Computed values

K2AgIn3Se6 (C2/c) (lattice parameters and atomic positions from r2SCAN+rVV10) was studied in B3LYP, where its calculated least direct gap equals 2.38 eV.

Within G₀W₀@r2SCAN, Rb(H2SeO3)(HSeO3) (P2_12_12_1) (r²SCAN-relaxed geometry) is found to have a calculated least direct gap of 7.24 eV. As measured, Rb(H2SeO3)(HSeO3) (P212121) has an optical gap of 4.84 eV (single crystal, 293 K, optical absorption edge).

α-molybdenum trioxide (Pnma) (lattice parameters and atomic positions from r2SCAN+rVV10) was studied in G₀W₀@PBE, where its calculated least direct gap equals 4.49 eV. Measurements on MoO3 (orthorhombic alpha-MoO3, Pnma) find a smallest direct gap of 3.2 eV (nanostructure, diffuse reflectance spectroscopy).

RbAuI3 (C2/m) (lattice parameters and atomic positions from r2SCAN+rVV10) was studied in QSGW, where its calculated least direct gap equals 1.63 eV.

Within an optimally tuned hybrid with spin-orbit coupling, calcium ferrite-type strontium indate (r²SCAN-relaxed geometry) is found to have a calculated least direct gap of 4.12 eV. In the lab, it shows a band gap of 3.67 eV (orthorhombic, powder, diffuse reflectance).

Within GLLB-SC, ZrGeTe4 (Cmc2_1) (lattice parameters and atomic positions from r2SCAN+rVV10) is found to have a calculated least direct gap of 0.73 eV.

Within DD-r2SCANH with spin-orbit coupling, tetragonal lead titanate (P4mm) (r²SCAN-relaxed geometry) is found to have a calculated least direct gap of 4.19 eV.

calcium iodide (P-3m1) (lattice parameters and atomic positions from r2SCAN+rVV10) was studied in QSGW with the vertex, where its calculated least direct gap equals 6.41 eV.

corundum-type Mg4Ta2O9 (P-3c1) (on the r2SCAN structure) was studied in CAM-B3LYP, where its calculated least direct gap equals 9.19 eV.

potassium telluride (Fm-3m) was studied in r2SCAN, corrected for spin-orbit coupling, where its calculated least direct gap equals 2.44 eV.

Within DFT-PBEsol, perovskite KZnF3 (Pm-3m) is found to have a calculated least direct gap of 5.52 eV.

Within RPBE, CsErZnSe3 (Cmcm) (remark: 4f levels left out) is found to have a calculated least direct gap of 2.26 eV. In experiments on it, the optical gap is 2.56 eV (for the face normal to the 10.9 Å axis, at an unstated temperature, by optical absorption, on a single crystal).

Within BEEF-vdW, rock-salt barium telluride (Fm-3m) is found to have a calculated least direct gap of 2.15 eV.

Within G₀W₀@PBE, CsTmZnTe3 (Cmcm) (on the r2SCAN+rVV10 structure) (remark: 4f levels left out) is found to have a calculated least direct gap of 2.50 eV.

Within HSE06 with spin-orbit coupling, Sn2P2S6 (Pc) (on the r2SCAN structure) is found to have a calculated least direct gap of 2.87 eV.

Within HISS, manganese(II,III) oxide (I4_1/amd) (structure optimized with r2SCAN+U) is found to have a calculated least direct gap of 3.69 eV.

Within r2SCAN0, cesium hydroxide (Cmc2_1) is found to have a calculated least direct gap of 6.67 eV.

Cs2Hg6S7 (P42nm) (on the r2SCAN+rVV10 structure) was studied in DFT-HSE06, where its calculated least direct gap equals 1.53 eV. Experimentally, it has a band gap of 1.64 eV (direct).

Within DFT-r2SCAN, CuNb3O8 (P2_1/c) is found to have a calculated least direct gap of 0.93 eV. Experiment gives it a smallest direct gap of 1.45 eV (powder, optical absorption edge).

indium(III) telluride (Imm2) was studied in HSE06+D3, where its calculated least direct gap equals 1.03 eV. Experimentally, In2Te3 (F-43m) has a smallest direct gap of 1.14 eV (298 K).

langasite-type CTGS was studied in PBE0, where its calculated least direct gap equals 6.74 eV.

sillenite Bi12TiO20 was studied in DFT-PBE, where its calculated least direct gap equals 2.80 eV.

Within LAK, tetragonal TlInTe2 (I4/mcm) is found to have a calculated least direct gap of 1.38 eV.

Within DFT-HSE06, NaYTe4O10 (P4_2/nbc) (r²SCAN-relaxed geometry) is found to have a calculated least direct gap of 4.50 eV.